Simulation summary

Task: estimate the r2SCAN+rVV10 result for Na3TbICl5 (P3c1).
Answer: mean atomic volume 27.0 Å^3/atom

Q: What does r2SCAN+rVV10 give for the (2 1 3) face of tetragonal LiBa₂I₅ (No. 140)?
A: The surface formation energy is 0.26 J m⁻².

Q: What does r2SCAN+rVV10 give for Na2PbZnO4 (I-4)?
A: The E_f is -1.44 eV per atom.

Q: What does r2SCAN+rVV10 give for trigonal Th₂COSe (No. 156)?
A: The ρ_calc is 9.24 g/cm³, the E_hull (compound itself excluded from the hull) is 19 meV/atom and the cohesive energy is 7.39 eV per atom.

In the lab, TiCu (P4/nmm) shows a volume of 14.22 Å³/atom (diffraction).
Q: What does DFT-PBE give for B11 TiCu?
A: The mean atomic volume is 14.4 Å^3/atom.

Task: estimate the DFT (r2SCAN) result for orthorhombic Ti₅AlGe₂ (No. 63).
Answer: magnetic moment 0.00 μ_B/atom

Q: What does DFT (r2SCAN) give for cubic DyScNi₄ (No. 216) (remark: 4f moments left out)?
A: The magnetic moment is 0.00 μ_B/atom.

Task: estimate the r2SCAN+rVV10 result for CuSc2PTe2 (R3m).
Answer: E_f -1.11 eV per atom

Task: estimate the r2SCAN+rVV10 result for orthorhombic Li₃MgAlTe₂Se₂ (No. 62).
Answer: ρ_calc 3.73 g/cm³ and cohesive energy 3.45 eV per atom

When BaSrTi2O6 (alloy, Pm-3m) is measured, the smallest direct gap is 3.96 eV (film, optical transmittance).
Q: What does DFT (r2SCAN) give for BaSrTi2O6 (R3m)?
A: The computed Eg (direct) is 2.63 eV.

Q: What does DFT (r2SCAN) give for InP: the InP(110) surface with 2 O, 1 Si and 2 H added, structure 4fdb9b?
A: The energy referenced to the starting point is -0.91 eV.

Task: estimate the DFT (r2SCAN) result for Zr4Cu7Ga4 (P-43m).
Answer: ρ_calc 7.87 g/cm³, E_hull (compound itself excluded from the hull) 64 meV/atom, cohesive energy 4.44 eV per atom and density of states at the Fermi level 0.31 per eV per atom

Task: estimate the DFT-PBE result for tetragonal La₂Os (No. 139).
Answer: E_f 0.09 eV per atom

Task: estimate the r2SCAN+rVV10 result for the (3 1 1) face of fluorite-type NiSi₂ (no spin).
Answer: surface formation energy 1.62 J m⁻²

Q: What does r2SCAN+rVV10 give for the (1 1 0) face of monoclinic SbO(PO₄) (No. 15) (against: SiC)?
A: The semilocal ionisation potential IP = E_vac − EV is 11.20 eV and the depth of the conduction band minimum below the vacuum level in semilocal DFT is 7.43 eV.

In experiments on GeS (Pnma), the electron affinity is 4.11 eV (photoemission ionisation energy minus band gap). In experiments on GeS (orthorhombic (GeS-type, Pnma)), the ionisation energy is 5.7 eV (photoemission).
Q: What does r2SCAN+rVV10 give for the (100) surface of orthorhombic GeS (Pnma)?
A: The ionisation potential (IP) with the slab's exchange-correlation functional is 4.96 eV and the EA (slab functional) is 3.68 eV.

Task: estimate the hybrid DFT (HSE06) result for tetragonal Rb₂PtBr₄ (No. 123).
Answer: computed energy band gap 2.92 eV

Q: What does DFT (r2SCAN) give for trigonal Ni₃₁Ge₆Si₆ (No. 150)?
A: The E_f is -0.34 eV per atom.

Task: estimate the DFT (r2SCAN) result for SiC: 4H-SiC with 2 N and 1 H added, and 3 C removed, in charge state +1, structure 2debac.
Answer: energy referenced to the starting point -0.72 eV

Q: What does DFT (r2SCAN) give for monoclinic CaRhSi (No. 14)?
A: The ρ_calc is 4.95 g/cm³, the E_hull (compound itself excluded from the hull) is 50 meV/atom, the cohesive energy is 4.92 eV per atom and the density of states at the Fermi level is 0.31 per eV per atom.

Q: What does DFT (r2SCAN) give for Li3Ba3Cu2P2 (R3m)?
A: The mean atomic volume is 24.9 Å^3/atom.

Q: What does DFT (r2SCAN) give for half-Heusler MgNiBi (No. 216)?
A: The ρ_calc is 8.14 g/cm³, the E_hull (compound itself excluded from the hull) is -22 meV/atom, the cohesive energy is 3.09 eV per atom and the density of states at the Fermi level is 0.48 per eV per atom.

Q: What does r2SCAN+rVV10 give for Ca2NiPd (Fm-3m)?
A: The mean atomic volume is 20.3 Å^3/atom.

Task: estimate the hybrid DFT (HSE06) result for monoclinic InHf₂SbO₈ (No. 15).
Answer: computed Eg (direct) 5.14 eV